Calculated properties

Fe2Ni3Al (Cmmm) / r²SCAN / formation enthalpy -0.2 eV atom⁻¹
Be<sub>3</sub>Au<sub>4</sub> (R-3m) / r²SCAN / formation enthalpy -0.1 eV atom⁻¹
Fe<sub>2</sub>KSbO<sub>6</sub> (R-3) / r2SCAN+U / formation enthalpy -1.7 eV atom⁻¹
Al<sub>7</sub>MgCu<sub>24</sub>S<sub>32</sub> (Cmm2) / r²SCAN / formation enthalpy -0.6 eV atom⁻¹
rock-salt InP (Fm-3m) / r²SCAN / formation enthalpy -0.1 eV atom⁻¹; vs experiment: InP (F-43m): formation enthalpy = -88.7 kJ/mol (298 K)
SnAs (R3m) / r2SCAN+rVV10 / formation enthalpy -0.1 eV atom⁻¹
Bi<sub>2</sub>Ru (Pnnm) / r²SCAN / formation enthalpy 0.1 eV atom⁻¹
MoIr<sub>2</sub>O<sub>6</sub> (P4<sub>2</sub>/mnm) / r2SCAN+U / formation enthalpy -1.4 eV atom⁻¹
TlGe2Te3 (P-31m) / r2SCAN+rVV10 / formation enthalpy -0.1 eV atom⁻¹
CaCN<sub>2</sub> (R-3m) / r2SCANh / formation enthalpy -1.0 eV atom⁻¹; vs experiment: formation enthalpy = -85 kcal/mol, or -0.921 eV/atom (298 K)
SnGe2O6 (P-31m) / HSE06 / formation enthalpy -1.7 eV atom⁻¹
ordered In<sub>0.75</sub>Ga<sub>0.25</sub>N (Cm) / HSE06 / formation enthalpy 0.0 eV atom⁻¹
ZrBeO<sub>3</sub> (R-3c) / r²SCAN / formation enthalpy -3.3 eV atom⁻¹
InSi<sub>2</sub>AsSe<sub>6</sub> (P-31c) / r2SCAN+rVV10 / formation enthalpy -0.4 eV atom⁻¹
AlBe<sub>16</sub>Pd<sub>4</sub>Li<sub>3</sub> (R3m) / r²SCAN / formation enthalpy -0.3 eV atom⁻¹
Sc<sub>3</sub>O<sub>2</sub>S<sub>2</sub> (C2/m) / r²SCAN / formation enthalpy -2.9 eV atom⁻¹
Be<sub>15</sub>SrO<sub>16</sub> (P3) / r²SCAN / formation enthalpy -2.9 eV atom⁻¹
BiLaO<sub>3</sub> (R-3) / HSE06 / formation enthalpy -2.3 eV atom⁻¹
Bi<sub>2</sub>MgSnSeS<sub>4</sub> (P3m1) / r²SCAN / formation enthalpy -0.7 eV atom⁻¹
Al<sub>2</sub>PdAgO<sub>4</sub> (R-3m) / r²SCAN / formation enthalpy -2.2 eV atom⁻¹
BaYTiN3 (C2/c) / HSEsol / formation enthalpy -1.6 eV atom⁻¹
γ-GeTe (Pnma) / r2SCAN+rVV10 / formation enthalpy 0.0 eV atom⁻¹; vs experiment: GeTe (R3m): formation enthalpy = -49.6 kJ/mol (at 298 K)
Sn<sub>3</sub>CuNi<sub>2</sub>Zr<sub>3</sub> (P3m1) / r²SCAN / formation enthalpy -0.6 eV atom⁻¹
Be2PH (R-3m) / r2SCAN+rVV10 / formation enthalpy -0.1 eV atom⁻¹
IrLuGe (Pnma) / r²SCAN / formation enthalpy -1.0 eV atom⁻¹
wurtzite LaN / r²SCAN / formation enthalpy -1.5 eV atom⁻¹; vs experiment: LaN (Fm-3m): formation enthalpy = -71.5 kcal/mol (298 K)
Cu<sub>2</sub>BaO<sub>4</sub> (Cmmm) / r2SCAN+U / formation enthalpy -1.4 eV atom⁻¹
Ti<sub>6</sub>Al<sub>2</sub>N<sub>9</sub>H<sub>2</sub> (P-3m1) / r²SCAN / formation enthalpy -1.6 eV atom⁻¹
Po<sub>2</sub>Te<sub>3</sub> (R-3m) / r2SCAN+rVV10 / formation enthalpy 0.0 eV atom⁻¹
CaTi<sub>4</sub>P<sub>6</sub>O<sub>24</sub> (R-3) / r²SCAN / formation enthalpy -2.8 eV atom⁻¹
LiZnVO4 (R3) / r2SCAN+U / formation enthalpy -2.3 eV atom⁻¹
GaZn<sub>2</sub>As<sub>5</sub> (I-42m), no spin / r²SCAN / formation enthalpy -0.2 eV atom⁻¹